ScGe2SbTe5 (P3m1) by r2SCAN+rVV10 -> volume per atom 29.1 Å^3/atom
WTa2Hf3N6 (P3m1) by SevenNet-l3i5 (machine-learned potential) -> c44 114.0 GPa, ν (Hill average) 0.332, longitudinal wave speed cL in a polycrystal 5.571 km s⁻¹, isotropic aggregate VS 2.797 km s⁻¹, θD from the mean sound velocity 418.1 K
hexagonal InGaO3 (P63/mmc) by HSE03 -> computed electronic band gap 2.98 eV [experiment: InGaO3 (β-Ga2O3 type, C2/m): band gap = 3.3 eV (approximate)]
Co3V (P63/mmc), -3% isotropic strain within the (0001) plane by DFT (r2SCAN) -> a 4.776 angstrom, c lattice constant 12.18 angstrom, density 9.431 g/cm^3, mean NN distance 2.370 angstrom, minimum first-shell distance around V 2.388 angstrom, first-shell V bond distance (max.) 2.499 angstrom [experiment: unstrained Co3V (P63/mmc): a = 5.032, c = 12.27 Å (diffraction)]
VNiO4 (C2/m), +3% uniaxial strain parallel to [010] by hybrid DFT (HSE06) (remark: doubtful) -> computed electronic band gap 0.91 eV
Al11Ti5 (P4mm), +2.4% uniaxial strain parallel to [110] by DFT (r2SCAN) -> volume per atom 15.9 Å^3/atom
Ta7In (Cmmm), at 6 GPa by hybrid DFT (HSE06) -> near-Fermi-level density of states (DOS, window half-width ≈ 0.2 eV) 0.569 states/eV per atom
Pt7Lu (Fm-3m) by DFT (r2SCAN) -> E_form -0.54 eV per atom
AlCo5 (P4/mmm) by PET-OMat-S (machine-learned potential) -> E_form -0.11 eV per atom
Al2In2CaSrTe8 (P422) by PET-MAD-S 1.6 (machine-learned potential) -> E_form -0.95 eV per atom
Mn4PAs3 (Pm) by MACE-MPA-0 (machine-learned potential) -> min. optical phonon freq. at Γ (imag. as negative) 127.5 cm^-1
CoCu2O3 (Pmmn) by DFT (PBEsol) -> near-Fermi-level density of states (DOS, window half-width ≈ 0.4 eV) 0.731 states/eV per atom, spin polarisation in the vicinity of the Fermi level -36.39 %, largest atomic spin magnetic moment 2.383 μ_B